Computed values

r²SCAN+rVV10 predicts that AlGa2NP2 (I-4m2) (+1.5% uniaxial strain along [001]) has an atomic volume of 17.0 Å³/atom.
PBEsol+D3(BJ) gives Sr2AgAuAsPO8 (Amm2) an atomic volume of 14.2 Å³/atom.
r2SCAN predicts that pyroxene-type GaBiO3 has an atomic volume of 13.9 Å³/atom.
r²SCAN+rVV10 gives PbCdSeTe (P3m1) (at 4.5 GPa) an atomic volume of 29.7 Å³/atom.
HSE06 predicts that Al5Cu3 (P2/m) has an atomic volume of 14.4 Å³/atom.
PBEsol predicts that Sr2Ba2AsSbBr2 (P2/m) has an atomic volume of 36.7 Å³/atom.
PBEsol gives Sr2As2O2Se3 (C2/m) an atomic volume of 21.4 Å³/atom.
MACE-MPA-0 (machine-learned potential) gives Fe2CdSiP (I4mm) an atomic volume of 14.0 Å³/atom.
r2SCAN gives AlGa2InAs4 (P-42m) an atomic volume of 24.1 Å³/atom.
r2SCAN predicts that Al3Cu4W (P4/mmm) has an atomic volume of 13.0 Å³/atom.
r2SCAN predicts that β-Ag2CdI4 (I-42m) has an atomic volume of 38.4 Å³/atom.
r²SCAN+D4 predicts that GaCsSe2 (C2/c) has an atomic volume of 34.0 Å³/atom.
PBEsol gives AlHg2AgTe4 (I-42m) (at 6 GPa) an atomic volume of 29.0 Å³/atom.
r2SCAN predicts that GaIn4BP6 (C222) has an atomic volume of 22.0 Å³/atom.
BEEF-vdW predicts that Lu3AsS2 (P-3m1) has an atomic volume of 21.0 Å³/atom.
SevenNet-0 (machine-learned potential) predicts that AlGa2InSb2As2 (Cm) has an atomic volume of 28.2 Å³/atom.
MACE-MPA-0+D3(BJ) (machine-learned potential) predicts that ScBrI2 (C2/m) (at 3 GPa) has an atomic volume of 30.7 Å³/atom.
PBEsol predicts that arsenious oxide (As2O3) (Fdd2) has an atomic volume of 18.5 Å³/atom. In experiments on As2O3 (P21/c), the volume is 15.41 Å³/atom (diffraction).
r2SCAN predicts that Ag2VPO6 (C2/m) has an atomic volume of 12.2 Å³/atom. In experiments on it, the volume is 12.33 Å³/atom (diffraction).
PET-OMat-S (machine-learned potential) predicts that Cd3MgS2Se2 (R3m) has an atomic volume of 21.6 Å³/atom.
PBEsol predicts that AlIn4Sb5 (I-4m2) has an atomic volume of 33.5 Å³/atom.
MACE-MPA-0 (machine-learned potential) predicts that scandium orthoarsenate (ScAsO4) (I4_1/a) has an atomic volume of 10.8 Å³/atom.
HSE06 gives WCr3Sb8 (P422) an atomic volume of 21.9 Å³/atom.
WC predicts that Y2TeS (P63/mmc) has an atomic volume of 23.9 Å³/atom.
r2SCAN predicts that Au2ScInSi2 (P-6m2) has an atomic volume of 18.3 Å³/atom.
r²SCAN+SOC predicts that GaZn4Si (Pmmm) has an atomic volume of 15.0 Å³/atom.
HSE06 gives Zn7S2Se2Te3 (R3m) an atomic volume of 24.7 Å³/atom.
LDA predicts that SiSn (P6_3mc) has an atomic volume of 26.7 Å³/atom.
PBEsol predicts that L21 AlRu2Nb has an atomic volume of 14.4 Å³/atom. As measured, AlRu2Nb (Fm-3m) has a volume of 14.43 Å³/atom (diffraction).
HISS predicts that Ti3VC2Si2 (Pmm2) has an atomic volume of 12.9 Å³/atom.
HSE06 gives V3Zn6Al2Ga (C2/m) (-0.75% biaxial strain in the (001) plane) an atomic volume of 13.8 Å³/atom.
r2SCAN gives gallium antimonate (GaSbO4) (F-43m) (remark: doubtful: two programs disagree under PBEsol) an atomic volume of 24.8 Å³/atom.